DFT results

crystal, symmetry, case, functional, remark, result, observed
SrCaCu2O4, I4/mmm, -, LDA, -, D(E) averaged from about 0.2 eV below to about 0.2 eV above E_F 0.186 states/eV per atom, -
Pt2Nb3Ta3, Pmm2, -, r2SCAN, -, D(E) averaged from about 0.2 eV below to about 0.2 eV above E_F 1.121 states/eV per atom; Hill shear modulus 99.32 GPa; Young's modulus E in the Hill approximation 260.1 GPa; Poisson's ratio (Hill) 0.310; polycrystalline longitudinal sound velocity 4.970 km/s; shear sound speed (polycrystalline) 2.610 km/s, -
Hf3B2, P4/mbm, -, LAK, -, D(E) averaged from about 0.2 eV below to about 0.2 eV above E_F 0.863 states/eV per atom, -
L12 Pt3Co, -, under uniaxial strain of -1% in the [001] direction, LDA (VWN), -, D(E) averaged from about 0.2 eV below to about 0.2 eV above E_F 1.379 states/eV per atom; average Fermi velocity 3.384 10⁵ m/s; spin polarization near E_F -39.56 %; maximum spin magnetic moment on a single atom 1.863 Bohr magnetons, "unstrained Pt3Co (Pm-3m): ordered moment = 1.64 μB (for Co, polarized neutron diffraction)"
Ti2Sr2Sb2OF2, I4/mmm, -, PBEsol, -, D(E) averaged from about 0.2 eV below to about 0.2 eV above E_F 0.403 states/eV per atom, -
Mo3Co5, P4/mmm, -, r2SCAN, not the ground state; doubtful, D(E) averaged from about 0.2 eV below to about 0.2 eV above E_F 0.785 states/eV per atom, -
AgPtCu2, P2/c, +2% biaxial strain in the (001) plane, HLE17, -, D(E) averaged from about 0.2 eV below to about 0.2 eV above E_F 0.282 states/eV per atom, -
CoPt5Si3, I-4m2, -, r2SCAN, -, D(E) averaged from about 0.2 eV below to about 0.2 eV above E_F 0.197 states/eV per atom; Hill shear modulus 86.74 GPa; Young's modulus E in the Hill approximation 231.0 GPa; C11 341.0 GPa; C12 208.1 GPa; C13 141.2 GPa, -
FeCo3Ni3, R3m, -, BEEF-vdW, -, D(E) averaged from about 0.2 eV below to about 0.2 eV above E_F 1.173 states/eV per atom; spin polarization near E_F -73.32 %; maximum spin magnetic moment on a single atom 2.462 Bohr magnetons, -
W2Ta, Fd-3m, -, optB88-vdW, -, D(E) averaged from about 0.2 eV below to about 0.2 eV above E_F 0.957 states/eV per atom, -
FeCoPd6, P4/mmm, at 5 GPa, PBEsol, -, D(E) averaged from about 0.2 eV below to about 0.2 eV above E_F 1.290 states/eV per atom; spin polarization near E_F -60.83 %; maximum spin magnetic moment on a single atom 3.241 Bohr magnetons, -
Al2Ga3N2Sb3, Cm, using the Ga3Al2N2As3 cell parameters, r2SCAN, -, D(E) averaged from about 0.2 eV below to about 0.2 eV above E_F 0.084 states/eV per atom, -
RuMo5, P4/mmm, -, PBEsol, -, D(E) averaged from about 0.2 eV below to about 0.2 eV above E_F 1.001 states/eV per atom, -
Ru5W2, R-3m, +2.4% biaxial strain parallel to (0001), vdW-DF2, -, D(E) averaged from about 0.2 eV below to about 0.2 eV above E_F 1.174 states/eV per atom, -
FeLaSi3, I4mm, -, HSE06, -, D(E) averaged from about 0.2 eV below to about 0.2 eV above E_F 0.313 states/eV per atom, -
ZnRhBa2Se6, Fm-3m, -, SOGGA11, doubtful, D(E) averaged from about 0.2 eV below to about 0.2 eV above E_F 1.344 states/eV per atom, -